Compound; Space group; System; expt.; Functional; Remark; V/N [Å^3/atom]
ZrNiGe; Pnma; -1% uniaxial strain along [010]; -; MACE-MPA-0 (machine-learned potential); -; 16
ordered Hf0.5Zr0.5Si2C3; Cm, #8; (001) biaxial strain, ε = +1%; -; SevenNet-l3i5 (machine-learned potential); -; 12
antiferrodistortive SrTiO3; -; (001) biaxial strain, ε = -2%; unstrained SrTiO3 (I4/mcm): volume 11.84 Å³/atom (diffraction); rigid-ion Morse (force field); doubtful; 12
Ti3Mo5; Cmmm; -; -; PET-MAD-S 1.6 (machine-learned potential); -; 16
ordered Hg0.5Zn0.5Se0.25Te0.75; P-4m2, #115; -; -; PBEsol; -; 30
Hf3CoNi2Si3; P3m1; +1.5% uniaxial strain along [0001]; -; SevenNet-0 (machine-learned potential); -; 16
Ba2CuNi3P8; P-4m2, #115; uniaxial strain ε = -3.6% along [110]; -; PET-MAD-S 1.6 (machine-learned potential); -; 18
NaAgO2; Pmmm; -; -; HSE06; -; 13
ordered Ge1.5Si1.5C; Pmm2, #25; uniaxial strain ε = -2.4% along [001]; -; GFN1-xTB (tight binding); -; 17
AuGaS2; I-42d, #122; -; -; r2SCAN; doubtful: two programs disagree under PBEsol; 21
half-Heusler MgCuSb; -; -; volume 19.55 Å³/atom (diffraction); LAK; -; 20
BaLi2Ga; R-3m, #166; -; -; vdW-DF-C09; -; 26